First-principles data

When Ni2Si (P63/mmc) is measured, the volume is 10.22 Å³/atom (diffraction). We ran GGA-PBEsol on hexagonal dinickel silicide and found that its V/N is 10.6 Å³ per atom. Experimentally, unstrained ZnO (P63mc) has a hole mass of 0.59 m_e (overall value). We ran r²SCAN on zincblende zinc oxide (+1.8% shear strain between [001] and [110]) and found that its hole effective mass (harmonic mean over directions) is 0.501 mₑ, its E$_{strain}$ is 0.854 meV/atom and its shearing stress is 1.243 GPa. When unstrained Cu2O (cuprite, Pn-3m) is measured, the density is 6.104 g/cm³ (from cell volume). We ran GGA-PBEsol on copper(I) oxide in Pn-3m, cubic (+1.5% biaxial strain in the (001) plane) and found that its calculated density is 6.252 g/cm^3, its average nearest-neighbor distance is 1.835 Å, its shortest O–neighbor distance in the first coordination shell is 1.835 Å, its distance from oxygen to the furthest atom in its first coordination sphere is 1.835 Å and its ε$_{⊥}$ (normal to the (001) plane) is -2.673 %. We ran PBE+U on HfTi$_{2}$VO$_{8}$ in Cm, monoclinic (-1.5% biaxial strain in the (001) plane) and found that its magnetization M is 0.08 μB per atom. When In$_{2}$AlAs$_{3}$ in I-4m2, tetragonal is calculated with HSE06, the calculated minimum vertical band gap is 0.884 eV. When CrNiSb in P-62m, hexagonal (-0.5% biaxial strain in the (0001) plane) is calculated with GGA-PBEsol, the magnetization M is 1.04 μB per atom. When MnCoPdNi in Pmm2, orthorhombic (-1% biaxial strain in the (001) plane) is calculated with MACE-MPA-0 (machine-learned potential), the V/N is 12.8 Å³ per atom. When In$_{4}$Al$_{2}$As$_{5}$Sb in Cm, monoclinic is calculated with SCAN, the calculated minimum vertical band gap is 0.404 eV.